First-principles data

CeSbTe, (001) slab, about 9 Å thick, with Se for the outermost Te by WC => maximum site-projected spin moment 0.661 μ_B
Li2EuGeS4 (I-42m, #121), (100) face, 6.5 Å film by HSE06 => maximum site-projected spin moment 6.925 μ_B
double perovskite CrMn2SbO6 by SOGGA11 (remark: not the ground state) => maximum site-projected spin moment 4.520 μ_B [lab value: ordered moment 4.8 μB (for Mn, 2 K, neutron powder diffraction)]
Eu2H3Br (P-3m1, #164) by r²SCAN-L => maximum site-projected spin moment 6.611 μ_B